{"formula": "Cd₄Se₃Te", "sg": "Cm", "case": "S_Se (site 2 of 3), 1 in 12", "xc": "PBEsol", "lattice parameter a [angstrom]": 16.14, "b-axis lattice constant [angstrom]": 4.371, "c [angstrom]": 7.556, "avg. dopant–NN distance (4 neighbors) [angstrom]": 2.566, "volumetric strain based on volume per atom [%]": -0.769}
{"formula": "cubic perovskite KNiF3", "sg": "Pm-3m", "case": "Bi substituting for Ni, 1 in 6", "xc": "PBE", "avg. dopant–NN distance (6 neighbors) [angstrom]": 2.273, "volumetric strain based on volume per atom [%]": 9.223}
{"formula": "Sn₅Si₃", "sg": "P4̄3m", "xc": "HSE06", "calculated band-gap energy [eV]": 0.24}
{"formula": "InGa2AlP4", "sg": "Cm", "case": "(010) surface, 7.8 Å film", "xc": "PBEsol", "E_surf [J/m²]": 0.72}
{"formula": "B2 TiCo", "sg": "Pm3̄m", "case": "(110) slab, 10.5 Å film", "xc": "CHGNet 0.3.0 (machine-learned potential)", "E_surf [J/m²]": 1.19}
{"formula": "RbFe2As2", "sg": "I4/mmm", "xc": "SevenNet-0 (machine-learned potential)", "V/N [Å³/atom]": 21.0}
{"formula": "gamma-InSe", "sg": "R3m", "case": "two-dimensional structure, 2 layers", "xc": "HSE06@PBE", "VBM depth below vacuum [eV]": 5.99}
{"formula": "Al₃GaMg₂O₈", "sg": "P1", "xc": "HSE06", "calculated largest energy gap near the Fermi level [eV]": 5.260, "calculated E_gap (HOMO-LUMO) [eV]": 5.260}
{"formula": "Co₃Ru₃Nb₂", "sg": "P4̄m2", "xc": "WC", "N(E) within ~0.4 eV of E_F [states/eV per atom]": 1.073}
{"formula": "LiP₅", "sg": "Pna2₁", "case": "Ge_P (site 5 of 5), 1 in 20", "xc": "HSE06", "calculated E_gap (HOMO-LUMO) [eV]": 0.919, "cell spin magnetic moment [Bohr magnetons]": 1, "largest single-site spin moment (m_max) [Bohr magnetons]": 0.308}
{"formula": "CuMgP", "sg": "Pnma", "case": "(100) slab, 6.5 Å film", "xc": "LDA", "remark": "doubtful: it includes the strain energy of another functional's geometry", "E_surf [J/m²]": 1.29}
{"formula": "BiTlSe₂", "sg": "R3̄m", "case": "(112̄0) slab, 8.6 Å film", "xc": "PBE", "average distance from each atom to its closest neighbor [angstrom]": 2.851, "height difference between the highest and lowest nuclei in the film [angstrom]": 6.764, "separation of the closest pair of atoms [angstrom]": 2.718}
{"formula": "CsRbBrI", "sg": "I4/mmm", "xc": "PET-OMat-S (machine-learned potential)", "shear modulus (VRH average) [GPa]": 4.25, "Hill Young's modulus E_H [GPa]": 11.34, "maximum zone-centre phonon frequency ω_max of the modelled cell [cm-1]": 78.50, "excess enthalpy over a mechanical mixture of P4/mmm Cs₂BrI and P4/mmm Rb₂BrI [meV atom⁻¹]": 5.984, "ν_H": 0.335, "speed of sound (longitudinal, polycrystalline) [km/s]": 2.066}
{"formula": "AlCu₆Ir", "sg": "P4/mmm", "case": "Au_Ir, 1 in 4", "xc": "PBE", "N(E) within ~0.4 eV of E_F [states/eV per atom]": 0.368}
{"formula": "CsI", "sg": "Fm-3m", "case": "(110) surface, 8.3 Å film", "xc": "PBE", "calculated minimum direct energy gap [eV]": 3.200, "lab value": "bulk CsI (Pm-3m): band gap 6.2 eV"}
{"formula": "GeSiO₄", "sg": "C222₁", "xc": "PBEsol", "V/N [Å³/atom]": 14.5}